Simulation summary

monoclinic tantala (C2/m) was studied in HSE06+D3(BJ), where its Hill-averaged shear modulus GH equals 59.18 GPa, its Hill-averaged Young's modulus equals 163.4 GPa, its Poisson's ratio (Voigt–Reuss–Hill average) equals 0.381, its vL (polycrystal) equals 6.314 km s⁻¹, its transverse elastic wave velocity in the polycrystal equals 2.770 km s⁻¹ and its Debye temperature derived from elastic moduli equals 390.2 K. Experiment gives Ta2O5 (phase not stated) a shear modulus of 58 GPa (effective C44 of textured sputtered film, surface acoustic waves), a Young's modulus of 133 GPa (film, dual ion beam sputtered), a Poisson's ratio of 0.23 (deposited film), a longitudinal speed of sound of 4.8 km/s (textured sputtered film, surface acoustic waves) and a transverse speed of sound of 2.6 km/s (textured polycrystalline sputtered film).

trigonal NaCrTe2 (P-3m1) was studied in PET-OMat-S (machine-learned potential), where its Hill-averaged shear modulus GH equals 21.10 GPa, its Hill-averaged Young's modulus equals 53.11 GPa, its second-order elastic constant C11 equals 72.00 GPa, its second-order elastic constant C12 equals 21.43 GPa, its second-order elastic constant C13 equals 22.46 GPa and its second-order elastic constant C33 equals 55.21 GPa.

YCuZnGe2 (I4mm) was studied in PET-OMat-S (machine-learned potential), where its Hill-averaged shear modulus GH equals 21.11 GPa, its Hill-averaged Young's modulus equals 58.24 GPa, its second-order elastic constant C11 equals 93.51 GPa, its second-order elastic constant C12 equals 79.46 GPa, its second-order elastic constant C13 equals 64.71 GPa and its second-order elastic constant C33 equals 120.9 GPa.

Within SevenNet-0 (machine-learned potential), cubic barium aluminum tantalate (Fm-3m) is found to have a Hill-averaged shear modulus GH of 80.94 GPa, a Hill-averaged Young's modulus of 206.9 GPa, a Poisson's ratio (Voigt–Reuss–Hill average) of 0.278, a vL (polycrystal) of 5.989 km s⁻¹, a transverse elastic wave velocity in the polycrystal of 3.321 km s⁻¹ and a Debye temperature derived from elastic moduli of 467.3 K.

Within EAM (force field), cubic W2MoNi (Fm-3m) is found to have a Hill-averaged shear modulus GH of 113.1 GPa, a Hill-averaged Young's modulus of 297.4 GPa, a second-order elastic constant C11 of 400.8 GPa, a second-order elastic constant C12 of 201.0 GPa, a second-order elastic constant C44 of 122.9 GPa and a Poisson's ratio (Voigt–Reuss–Hill average) of 0.315.

triclinic BiSb3P4O4 (P1) was studied in rVV10, where its Hill-averaged shear modulus GH equals 10.63 GPa, its Hill-averaged Young's modulus equals 27.09 GPa, its Poisson's ratio (Voigt–Reuss–Hill average) equals 0.274, its vL (polycrystal) equals 2.704 km s⁻¹ and its transverse elastic wave velocity in the polycrystal equals 1.508 km s⁻¹.

Within MACE-MPA-0 (machine-learned potential), tetragonal TiCoIrAl (P4_222) is found to have a Hill-averaged shear modulus GH of 66.00 GPa, a Hill-averaged Young's modulus of 178.4 GPa, a second-order elastic constant C11 of 238.5 GPa, a second-order elastic constant C12 of 181.4 GPa, a second-order elastic constant C13 of 178.2 GPa and a second-order elastic constant C33 of 252.2 GPa.

cubic CaIn3 (Pm-3m) (on the lattice of CaPb3) was studied in DFT (PBEsol), where its Hill-averaged shear modulus GH equals 12.77 GPa, its Hill-averaged Young's modulus equals 31.83 GPa, its second-order elastic constant C11 equals 35.32 GPa, its second-order elastic constant C12 equals 13.67 GPa, its second-order elastic constant C44 equals 14.26 GPa and its Poisson's ratio (Voigt–Reuss–Hill average) equals 0.246.

trigonal Hg3Zn3S2Se4 (P3m1) was studied in PET-MAD-S 1.6 (machine-learned potential), where its Hill-averaged shear modulus GH equals 19.47 GPa, its Hill-averaged Young's modulus equals 52.28 GPa, its second-order elastic constant C11 equals 79.15 GPa, its second-order elastic constant C12 equals 42.44 GPa, its second-order elastic constant C13 equals 37.50 GPa and its second-order elastic constant C33 equals 108.7 GPa.

Within SevenNet-l3i5 (machine-learned potential), monoclinic Rh2NiCu2Al5 (Cm) is found to have a Hill-averaged shear modulus GH of 51.80 GPa, a Hill-averaged Young's modulus of 137.9 GPa, a Poisson's ratio (Voigt–Reuss–Hill average) of 0.331, a vL (polycrystal) of 5.816 km s⁻¹, a transverse elastic wave velocity in the polycrystal of 2.924 km s⁻¹ and a Debye temperature derived from elastic moduli of 401.0 K.

monoclinic FeNi5 (C2/m) was studied in MACE-MPA-0 (machine-learned potential), where its Hill-averaged shear modulus GH equals 90.57 GPa, its Hill-averaged Young's modulus equals 235.9 GPa, its Poisson's ratio (Voigt–Reuss–Hill average) equals 0.302, its vL (polycrystal) equals 6.054 km s⁻¹, its transverse elastic wave velocity in the polycrystal equals 3.223 km s⁻¹ and its Debye temperature derived from elastic moduli equals 480.8 K.

tetragonal MoPdNi2Ge2 (P4mm) was studied in MACE-MPA-0 (machine-learned potential), where its Hill-averaged shear modulus GH equals 39.79 GPa, its Hill-averaged Young's modulus equals 110.5 GPa, its second-order elastic constant C11 equals 196.7 GPa, its second-order elastic constant C12 equals 186.3 GPa, its second-order elastic constant C13 equals 125.7 GPa and its second-order elastic constant C33 equals 228.6 GPa.

orthorhombic LaAgInGa2 (Imm2) was studied in PET-OMat-S (machine-learned potential), where its Hill-averaged shear modulus GH equals 29.97 GPa, its Hill-averaged Young's modulus equals 77.93 GPa, its Poisson's ratio (Voigt–Reuss–Hill average) equals 0.300, its vL (polycrystal) equals 3.792 km s⁻¹, its transverse elastic wave velocity in the polycrystal equals 2.027 km s⁻¹ and its Debye temperature derived from elastic moduli equals 237.7 K.

Within PET-OMAD-S (machine-learned potential), wolframite-type gallium tantalate is found to have a Hill-averaged shear modulus GH of 86.20 GPa, a Hill-averaged Young's modulus of 226.9 GPa, a Poisson's ratio (Voigt–Reuss–Hill average) of 0.316, a vL (polycrystal) of 6.254 km s⁻¹, a transverse elastic wave velocity in the polycrystal of 3.242 km s⁻¹ and a Debye temperature derived from elastic moduli of 491.5 K.

Within PET-MAD-S 1.6 (machine-learned potential), tetragonal ScAgGe2 (P4/nmm) is found to have a Hill-averaged shear modulus GH of 43.93 GPa, a Hill-averaged Young's modulus of 113.2 GPa, a second-order elastic constant C11 of 138.8 GPa, a second-order elastic constant C12 of 91.55 GPa, a second-order elastic constant C13 of 56.99 GPa and a second-order elastic constant C33 of 122.3 GPa.

tetragonal Pd2B (I4/mcm) (on the lattice of Co2B) was studied in PET-OMat-S (machine-learned potential), where its Hill-averaged shear modulus GH equals 184.1 GPa, its Hill-averaged Young's modulus equals 516.6 GPa, its second-order elastic constant C11 equals 1117 GPa, its second-order elastic constant C12 equals 840.9 GPa, its second-order elastic constant C13 equals 729.7 GPa and its second-order elastic constant C33 equals 1155 GPa.

monoclinic Sr2YScPd4Zn4 (C2/m) was studied in PET-OMat-S (machine-learned potential), where its Hill-averaged shear modulus GH equals 20.07 GPa, its Hill-averaged Young's modulus equals 53.92 GPa, its Poisson's ratio (Voigt–Reuss–Hill average) equals 0.343, its vL (polycrystal) equals 3.656 km s⁻¹, its transverse elastic wave velocity in the polycrystal equals 1.786 km s⁻¹ and its Debye temperature derived from elastic moduli equals 213.5 K.

tetragonal MgNiGa (I4mm) (on the lattice of MgPdGa) was studied in PET-OMat-S (machine-learned potential), where its Hill-averaged shear modulus GH equals 24.67 GPa, its Hill-averaged Young's modulus equals 62.68 GPa, its second-order elastic constant C11 equals 67.63 GPa, its second-order elastic constant C12 equals 51.94 GPa, its second-order elastic constant C13 equals 27.92 GPa and its second-order elastic constant C33 equals 64.26 GPa.

tetragonal Y2Zn2Cd (P4/mbm) was studied in PET-OMAD-S (machine-learned potential), where its Hill-averaged shear modulus GH equals 28.42 GPa, its Hill-averaged Young's modulus equals 74.35 GPa, its second-order elastic constant C11 equals 97.83 GPa, its second-order elastic constant C12 equals 34.46 GPa, its second-order elastic constant C13 equals 58.49 GPa and its second-order elastic constant C33 equals 84.84 GPa.

La2PdZnO6 (R-3) was studied in DFT (PBEsol), where its Hill-averaged shear modulus GH equals 51.72 GPa, its Hill-averaged Young's modulus equals 140.7 GPa, its second-order elastic constant C11 equals 255.5 GPa, its second-order elastic constant C12 equals 145.6 GPa and its second-order elastic constant C13 equals 119.3 GPa.

tetragonal Ag2CdGeS4 (I-42m) was studied in r2SCAN meta-GGA, where its Hill-averaged shear modulus GH equals 16.17 GPa, its Hill-averaged Young's modulus equals 44.63 GPa, its second-order elastic constant C11 equals 75.16 GPa, its second-order elastic constant C12 equals 56.48 GPa and its second-order elastic constant C13 equals 54.00 GPa.

Within SevenNet-0 (machine-learned potential), K2CdH4 (I4/mmm) is found to have a Hill-averaged shear modulus GH of 12.65 GPa, a Hill-averaged Young's modulus of 31.63 GPa, a second-order elastic constant C11 of 33.31 GPa, a second-order elastic constant C12 of 10.48 GPa, a second-order elastic constant C13 of 16.31 GPa and a second-order elastic constant C33 of 39.77 GPa.

Within DFT (PBEsol), rhombohedral lutetium oxyfluoride (R-3m) (on the lattice of DyOF) is found to have a Hill-averaged shear modulus GH of 55.29 GPa, a Hill-averaged Young's modulus of 141.8 GPa, a second-order elastic constant C11 of 200.9 GPa, a second-order elastic constant C12 of 78.01 GPa and a second-order elastic constant C13 of 75.38 GPa.

Within PET-OMat-S (machine-learned potential), C11b niobium disilicide is found to have a Hill-averaged shear modulus GH of 101.2 GPa, a Hill-averaged Young's modulus of 250.3 GPa, a ΔE (vs. P6422 phase) of 113.3 meV per atom, a Poisson's ratio (Voigt–Reuss–Hill average) of 0.236, a vL (polycrystal) of 7.270 km s⁻¹ and a transverse elastic wave velocity in the polycrystal of 4.272 km s⁻¹. Experimentally, NbSi2 (P6222) has a shear modulus of 153.2 GPa (single crystal, resonant ultrasound spectroscopy) and a Young's modulus of 362.8 GPa. Experimentally, NbSi2 (P6422) has a Poisson's ratio of 0.18 (single crystal, isotropic average of resonant ultrasound elastic constants).